DFT results

F6MnPb (R-3m, no. 166) by RS-DDH => computed band gap 5.37 eV
Sc2Se2Te (R3m, no. 160) by HISS => computed band gap 1.31 eV
MoS2SnTe2 (P-6m2, no. 187) by rVV10 => lowest optical phonon at the zone centre (negative if imaginary) -47.61 cm⁻¹
Pt2Cu (C2/c) by r2SCAN => phonon-limited resistivity at 300 K 22.7 μΩ cm
LuNi4Sn (Cmmm, no. 65) by LDA+U+SOC => density of states within about 0.2 eV of the Fermi level 0.741 states/eV per atom
TaSi2 (tantalum disilicide) (Fddd, no. 70), +4.5% shear strain between [100] and [001] by SCAN => density of states within about 0.2 eV of the Fermi level 0.258 states/eV per atom
SnTe (Pnma), -3% biaxial strain in the (100) plane by rVV10 => density of states within about 0.2 eV of the Fermi level 0.064 states/eV per atom, energy relative to the unstrained cell 15.67 meV/atom, mean in-plane stress, positive in tension -2.586 GPa
HgCd3S2Te2 (P3m1) by HSE06 => computed smallest direct gap 0.512 eV, hole mass (harmonic mean over directions) 0.205 m_e
BiBrCd4STe (I-4m2, no. 119) by MACE-MPA-0 (machine-learned potential) (remark: without LO-TO splitting) => top optical phonon 183 cm-1
Al3GaHf2 (R-3m, no. 166) by WC => computed band gap 0.00 eV
GaLiSSe (Cm, no. 8) by optB88-vdW (remark: doubtful: it includes the strain energy of another functional's geometry) => energy of formation -0.95 eV/atom
Al4As3GaN2 (R3m, no. 160) by r2SCAN => volume 17.6 Å³/atom
ClF2Li3 (P-3m1, no. 164) by r2SCAN (remark: doubtful) => hole mass (harmonic mean over directions) 0.829 m_e
TaRhCoZn (I-4m2), at 20 GPa by r2SCAN-L => density of states within about 0.2 eV of the Fermi level 0.348 states/eV per atom, mean Fermi velocity 5.456 10⁵ m/s
ScPd5Si (P4/mmm) by PBEsol => lowest optical phonon at the zone centre (negative if imaginary) 100.4 cm⁻¹, resistivity from phonons at 300 K (in the basal plane) 6.561 μΩ cm, resistivity from phonons at 300 K (along c) 7.411 μΩ cm, electron-phonon coupling constant λ 0.081, electrons' mean free path at 300 K 40.12 nm
Br4CsFr3I4 (Amm2, no. 38) by r2SCAN => volume 51.5 Å³/atom
B3CMn8 (P422, no. 89) by PBEsol (remark: without LO-TO splitting) => top optical phonon 638 cm-1
MoNb3S8 (R3m, no. 160) by GFN1-xTB (tight binding) (remark: doubtful: it relaxed to a cell whose proportions differ from the given one's by over 8%) => density of states within about 0.4 eV of the Fermi level 0.803 states/eV per atom
B19 PtTi (Pmma, no. 51), -2% biaxial strain in the (001) plane by HSE06 => volume 14.9 Å³/atom; vs expt.: unstrained PtTi (Pm-3m): volume = 16.26 Å³/atom (diffraction)
Ti2Pt2InSb (I-42d) by PET-OMat-S (machine-learned potential) (remark: without LO-TO splitting) => top optical phonon 255 cm-1
AgInIrZr (F-43m, no. 216) by SCAN => density of states within about 0.2 eV of the Fermi level 0.659 states/eV per atom, mean Fermi velocity 4.073 10⁵ m/s
As2Ga2InSb (Cm, no. 8) by PET-OMAD-S (machine-learned potential) => elastic Debye temperature 252.9 K
AgHfPd2 (I4/mmm, no. 139) by PBEsol => energy of formation -0.61 eV/atom
RbYS2 (R-3m), at 1 GPa by HSE06@PBE => computed band gap 3.26 eV; vs expt.: RbYS2 (R-3m): optical gap = 4.04 eV (at room temperature, from photoluminescence excitation spectra, on an Eu-doped single crystal)
Cu3Au-type Ni3Sn, +1.6% uniaxial strain along [001] by r2SCAN (remark: without LO-TO splitting) => top optical phonon 260 cm-1
CuNb (Cmcm, no. 63), on the lattice of NbIr by PBEsol => computed band gap 0.00 eV
B2Ga2LuY3 (Cm, no. 8) by PBEsol => energy of formation -0.36 eV/atom
TiSiO4 (titanium orthosilicate) (I-4, no. 82), +3% biaxial strain in the (001) plane by r2SCAN => volume 20.9 Å³/atom
CuHfSc2 (P4/mmm, no. 123) by PBEsol => lowest optical phonon at the zone centre (negative if imaginary) 105.7 cm⁻¹
AuZn5 (P-62m, no. 189), at 2.5 GPa by PBEsol (remark: without LO-TO splitting) => top optical phonon 216 cm-1
Ca3MoO6 (R-3, no. 148) by PET-OMat-S (machine-learned potential) => bulk modulus 105 GPa
Li2SiS3 (Cc) by HSEsol+SOC => computed band gap 4.13 eV